Simulation summary

Q: What does EAM (force field) give for the (110) facet of CoFePt₂ (#47) (4.4 Å slab) (remark: doubtful: this method may have relaxed the cell to another structure than the given one)?
A: The surface energy is 2.4 J m⁻².

As measured, ReO3 (Pm-3m) has a volume of 13.02 Å³/atom (diffraction).
Q: What does r2SCAN meta-GGA give for rhenium trioxide (ReO₃) (#166)?
A: The average volume per atom is 13 Å^3/atom.